Within DD-PBE0, Bi2OS2 [P4/nmm, tetragonal] (-2.25% biaxial strain in the (001) plane) is found to have a calculated smallest valence-to-conduction band gap at the same k-point of 1.220 eV. Measurements on unstrained Bi2OS2 (tetragonal layered, CeOBiS2 type, P4/nmm) find a band gap of 0.99 eV (powder, diffuse reflectance).
A sheet of MgCl2 (+0.5% biaxial strain in its plane) was studied in DFT-HSE06, where its average nearest-neighbor distance ⟨dNN⟩ equals 2.508 angstrom, its geometric thickness (center to center of the outermost atoms) equals 2.706 angstrom, its minimum first-shell distance around Cl equals 2.508 angstrom and its longest Cl bond length in the first coordination shell equals 2.508 angstrom.
C5H8Se3 [C2/c, monoclinic] (on the lattice of C5H8Te3) was studied in HSE06+D3, where its average nearest-neighbor distance ⟨dNN⟩ equals 1.276 angstrom and its mean radius of the first coordination shell around the selenium site equals 1.891 angstrom.
Within DFT-PBEsol, AlCoFe [I4mm, tetragonal] (on the lattice of FeCoGa) is found to have a near-Fermi-level density of states (DOS, window half-width ≈ 0.2 eV) of 0.668 states/eV per atom, a Fermi velocity averaged over the Fermi surface of 3.335 10⁵ m/s, an electron spin polarization in an energy window around EF of -33.16 %, a largest atomic spin magnetic moment of 2.147 μB, a MAE per atom (> 0 for easy axis) of 0.077 meV atom⁻¹ and a magnetocrystalline anisotropy energy per unit volume (positive values favor an easy axis) of 1.065 MJ/m³.
AlInO3 [R3c, rhombohedral] (-2% biaxial strain in the (10-10) plane) was studied in DFT-r2SCAN (remark: without LO-TO splitting), where its highest optical phonon frequency at Γ equals 728 cm⁻¹.
MoRuCoAl [Pmmm] was studied in DFT-PBEsol, where its net spin moment equals 0.4 Bohr magnetons per atom.
Within OFR2, Ti2Co4GaAl [P4/mmm] (remark: doubtful: it includes the strain energy of another functional's geometry) is found to have a formation energy from the elements of -0.5 eV per atom.
Within r²SCAN+D3(BJ), Bi8TeSe3O2 [Pm] is found to have a formation energy from the elements of -0.4 eV per atom.
CuLa3PbS7 [P63, hexagonal] was studied in DFT-HSE06, where its calculated electronic band gap equals 1.8 eV.
Within SevenNet-l3i5 (machine-learned potential), Co6NiSi2Ta2 [P3m1, trigonal] is found to have an elastic stiffness coefficient c44 of 38.07 GPa, a polycrystalline Poisson's ratio ν (Hill average) of 0.408, a longitudinal sound velocity vl (polycrystalline) of 5.204 km s⁻¹, a polycrystalline shear wave velocity of 2.055 km s⁻¹ and a Debye characteristic temperature from elastic data of 299.2 K.
Within DFT (LDA), γ-MgH2 [Pbcn] (+0.8% uniaxial strain along [010]) is found to have a calculated electronic band gap of 3.3 eV.
Fe2Mn3Ni [I4/mmm, tetragonal] was studied in DFT-r2SCAN, where its V/N equals 12 A^3/atom.
Within optPBE-vdW, Ag2CdSnSe2Te2 [C2] (remark: doubtful: the gap is so narrow that the bands may be crossed or inverted) is found to have a calculated smallest valence-to-conduction band gap at the same k-point of 0.043 eV.
Within BEEF-vdW, Ge5In2Sn3Sr4Zn6 [Fmm2, orthorhombic] (+1.5% biaxial strain in the (001) plane) is found to have a near-Fermi-level density of states (DOS, window half-width ≈ 0.4 eV) of 0.239 states/eV per atom.
Within evGW@r²SCAN, chalcopyrite copper gallium ditelluride [I-42d, tetragonal] (-0.5% uniaxial strain along [110]) is found to have a calculated electronic band gap of 1.2 eV. When unstrained CuGaTe2 (chalcopyrite, I-42d) is measured, the band gap is 1.2 eV (300 K).
F5OTi2 [Imm2, orthorhombic] was studied in LAK, where its near-Fermi-level density of states (DOS, window half-width ≈ 0.2 eV) equals 0.369 states/eV per atom, its electron spin polarization in an energy window around EF equals 99.60 % and its largest atomic spin magnetic moment equals 0.491 μB.
Within DFT-PBEsol, CoPt4 [I4/mmm, tetragonal] (spins alternating (110) planes) is found to have a calculated density of 19.70 g/cm^3 and an average nearest-neighbor distance ⟨dNN⟩ of 2.640 angstrom.
Within TM, LuSe5 [Cmcm, orthorhombic] (+3% biaxial strain in the (010) plane) is found to have a calculated electronic band gap of 0.0 eV.
Within DFT-r2SCAN, RuAlCo [Pmm2] (remark: not the ground state) is found to have a net spin moment of 0.3 Bohr magnetons per atom.
Mn2PdNi6 [C2/m] was studied in DFT-PBEsol, where its calculated electronic band gap equals 0.0 eV.
alpha-Sr2VO4 [I4/mmm] (+0.75% biaxial strain in the (001) plane) was studied in PBEsol+DMFT, where its maximum dynamically screened moment of a d shell in the paramagnetic state equals 0.707 μB, its maximum equal-time d-shell moment equals 1.575 μB and its quasiparticle mass enhancement 1/Z equals 2.163.
copper(II) molybdate [P4/nbm, tetragonal] was studied in DFT (LDA), where its calculated electronic band gap equals 0.0 eV.
Within LAK, antiperovskite Ba3OSn [Pm-3m, cubic] is found to have a V/N of 34 A^3/atom. In experiments on Ba3OSn (Pm-3m), the volume is 32.34 Å³/atom (diffraction).
GeRe3 [I4/mmm, tetragonal] was studied in DFT-PBEsol (remark: without LO-TO splitting), where its highest optical phonon frequency at Γ equals 200 cm⁻¹.
Within DFT-PBEsol, Ce2HfO6 [P-3m1, trigonal] is found to have a reciprocal of the direction-averaged inverse hole effective mass of 1.843 m_e.
Within DFT-r2SCAN, C2Ge2TiW3 [P3m1, trigonal] (on the lattice of Nb3TiC2Ge2) is found to have a K0 of 158 GPa.
Within DFT-r2SCAN, C4CoFeMn2 [I-4, tetragonal] (-3.6% uniaxial strain along [001], other dimensions held) is found to have a near-Fermi-level density of states (DOS, window half-width ≈ 0.2 eV) of 0.480 states/eV per atom, an electron spin polarization in an energy window around EF of -13.28 % and a largest atomic spin magnetic moment of 1.205 μB.
Al3GaN4 [C2/m, monoclinic] was studied in r²SCAN+D4 (remark: doubtful), where its reciprocal of the direction-averaged inverse hole effective mass equals 0.806 m_e.
Within DFT-PBEsol, InLaSe4TlY [P2/m, monoclinic] is found to have a conduction-band effective mass of 0.65 m_e.
Within DFT-HSE06, BiCsKLaS4 [P2/m, monoclinic] is found to have a ⟨dNN⟩ (S site, 3-fold coordination) of 2.883 angstrom.
Within DFT-PBEsol, MnS2Zn [P3m1, trigonal] (spins alternating (10-10) planes) is found to have a net spin moment of 0.0 Bohr magnetons per atom.
Within DFT-r2SCAN, Ta5Cu [P4/mmm] is found to have a near-Fermi-level density of states (DOS, window half-width ≈ 0.2 eV) of 1.022 states/eV per atom.